Calculated properties

Calculations on SnSiC2 (P3m1) with PBEsol yield a bulk modulus of 169 GPa.
With PBEsol, we obtain for TiO2 (P42/nmc) a volume of 9.7 Å³/atom. When TiO2 (P42/mnm) is measured, the volume is 10.41 Å³/atom (diffraction).